Q: What does PET-MAD-S 1.6+D3(BJ) (machine-learned potential) give for RbAu3S2 (P-3m1) (remark: without LO-TO splitting)?
A: The top zone-centre optical mode is 341 cm⁻¹.

Q: What does r2SCAN+D3(BJ)-ATM give for Ca8N4Se (F-43m, #216)?
A: The average electron effective mass is 1.26 m₀.

Q: What does SevenNet-l3i5 (machine-learned potential) give for YSeO3F (P2_1/m, #11)?
A: The atomic volume is 17.3 Å³/atom.

Q: What does GGA-PBEsol give for TaTi2N3 (Amm2, #38)?
A: The mean density of states in a window of roughly ±0.2 eV centred on EF is 0.691 states/eV per atom, the G_VRH is 188.0 GPa, the Young's modulus (Voigt–Reuss–Hill average) is 465.8 GPa, the isotropically averaged Drude plasma energy is 3.765 eV, the orientationally averaged ρλ figure of merit is 10.72 10⁻¹⁶ Ω m² and the ν_VRH is 0.239.

Task: estimate the r²SCAN result for InGa6P7 (I-4m2, #119).
Answer: lowest ω_opt(Γ) (< 0 if imaginary) 56.35 cm⁻¹, lattice thermal conductivity (κxx + κyy + κzz)/3 at 300 K 48.89 W m-1 K-1, in-plane (⊥ c) lattice thermal conductivity at 300 K 58.72 W m-1 K-1 and average lattice thermal conductivity of the isotopically pure crystal at 300 K 51.72 W m-1 K-1

Q: What does PET-OMat-S (machine-learned potential) give for CoNiB2 (Amm2, #38)?
A: The lowest ω_opt(Γ) (< 0 if imaginary) is 226.7 cm⁻¹.

Task: estimate the B3LYP+SOC result for ordered Mg0.2Hg0.8Se (R3m, #160).
Answer: calculated min. direct gap 0.245 eV

Task: estimate the GGA-PBEsol result for Au2AgNiIn2 (P-4m2, #115).
Answer: E_form 0.04 eV atom⁻¹

Task: estimate the GGA-PBEsol result for V3Ni2 (I4/mmm).
Answer: atomic volume 11.7 Å³/atom

Q: What does HSE give for SrRhGa3 (I4mm, #107)?
A: The atomic volume is 20.4 Å³/atom.

Q: What does HISS+SOC give for Cs3AuI2 (I4/mmm)?
A: The bulk modulus is 9 GPa.

Q: What does MS-PBEl give for ScAuF4 (P4/mmm, #123)?
A: The average electron effective mass is 0.64 m₀.

Q: What does r²SCAN give for ordered MgS0.5Se0.5 (R-3m, #166) ((0001) in-plane biaxial strain of +1%) (remark: without LO-TO splitting)?
A: The top zone-centre optical mode is 345 cm⁻¹.

Q: What does PET-OMAD-S+D3(BJ) (machine-learned potential) give for Sr2ZnSbBi (Pmmn, #59)?
A: The bulk modulus is 39 GPa.

Task: estimate the SCAN result for Sr2Sb2O5 (C2/m, #12).
Answer: calculated min. direct gap 1.929 eV

In experiments on Ta2C (P-3m1), the volume is 13.77 Å³/atom (293 K, diffraction).
Q: What does GGA-PBEsol give for Ta2C (P-31m, #162)?
A: The atomic volume is 13.6 Å³/atom.

Task: estimate the GGA-PBEsol result for ZrTiTa4Mo6 (C2/m, #12) (at 7.5 GPa) (remark: without LO-TO splitting).
Answer: top zone-centre optical mode 272 cm⁻¹

Task: estimate the r²SCAN result for Sr3Ga3Ge2SbO14 (P321, #150) ((0001) in-plane biaxial strain of +3%).
Answer: static k value 14.1

Task: estimate the GGA-PBEsol result for AuMgBi (R-3m, #166).
Answer: mean density of states in a window of roughly ±0.2 eV centred on EF 0.418 states/eV per atom, G_VRH 17.55 GPa, Young's modulus (Voigt–Reuss–Hill average) 48.53 GPa, ν_VRH 0.382, aggregate compressional wave velocity VP 3.080 km s⁻¹ and polycrystalline transverse sound velocity 1.344 km s⁻¹

Task: estimate the PET-OMat-S (machine-learned potential) result for W8Al3B (P422).
Answer: G_VRH 106.9 GPa, Young's modulus (Voigt–Reuss–Hill average) 278.6 GPa, highest Γ-point phonon frequency of the simulation cell 554.5 cm⁻¹, E_mix (ref. W2B and W2Al, both I4/mcm) 33.29 meV/atom, ν_VRH 0.303 and aggregate compressional wave velocity VP 5.079 km s⁻¹

Task: estimate the PET-MAD-S 1.6 (machine-learned potential) result for YCuIn3 (I4mm, #107).
Answer: E_form -0.36 eV atom⁻¹

Q: What does EAM (force field) give for NiCo3 (Pmmm)?
A: The atomic volume is 11.1 Å³/atom.

Q: What does MS-PBEl give for MnVFe10 (C2/m, #12) (remark: doubtful)?
A: The mean density of states in a window of roughly ±0.4 eV centred on EF is 0.740 states/eV per atom, the spin polarization near the Fermi level is 29.75 % and the maximum atom-resolved spin moment is 2.275 μB.

Task: estimate the PET-OMat-S+D3(BJ) (machine-learned potential) result for Mg3CaO4 (Pmmm, #47).
Answer: lattice thermal conductivity (κxx + κyy + κzz)/3 at 300 K 12.86 W m-1 K-1 and average lattice thermal conductivity of the isotopically pure crystal at 300 K 13.05 W m-1 K-1

Q: What does HSEsol give for Sc6Zn2CO (Fm-3m, #225)?
A: The G_VRH is 89.21 GPa, the Young's modulus (Voigt–Reuss–Hill average) is 210.4 GPa, the highest Γ-point phonon frequency of the simulation cell is 584.8 cm⁻¹, the ν_VRH is 0.179, the aggregate compressional wave velocity VP is 7.364 km s⁻¹ and the polycrystalline transverse sound velocity is 4.604 km s⁻¹.

Task: estimate the GGA-PBEsol result for Ca4Mg4SeSTe6 (Pm, #6).
Answer: atomic volume 33.0 Å³/atom

Task: estimate the GGA-PBEsol result for Co3N (P6_322, #182) (under uniaxial strain of +0.75% in the [0001] direction).
Answer: atomic volume 9.2 Å³/atom

Q: What does LDA+SOC give for Pb5SSe2Te2 (I4mm, #107)?
A: The atomic volume is 29.0 Å³/atom.

Q: What does GGA-PBEsol give for NbZrTa2Si2 (I4mm, #107)?
A: The mean density of states in a window of roughly ±0.2 eV centred on EF is 0.384 states/eV per atom, the G_VRH is 77.75 GPa, the Young's modulus (Voigt–Reuss–Hill average) is 204.1 GPa, the elastic stiffness c11 is 235.4 GPa, the elastic stiffness c12 is 192.0 GPa and the elastic stiffness c13 is 102.4 GPa.

Task: estimate the PBEsol+D3(BJ)-ATM result for AuAgCl6 (R-3, #148) (-1.5% biaxial strain parallel to (0001), zero out-of-plane strain).
Answer: lowest ω_opt(Γ) (< 0 if imaginary) 59.72 cm⁻¹

Q: What does SCAN0 give for PbSnSSe (R-3m, #166)?
A: The calculated Eg is 0.84 eV.

Task: estimate the r²SCAN result for MnPd2PtO6 (Cmmm, #65).
Answer: atomic volume 11.2 Å³/atom